HSE06@PBE run on rock-salt CsBr (Fm-3m) finished: calculated band gap = 5.6 eV [expt.: CsBr (Pm-3m): band gap 7.3 eV]
DFT-PBEsol run on AuAg3Mg4Sb4 (P-43m) finished: calculated band gap = 0.0 eV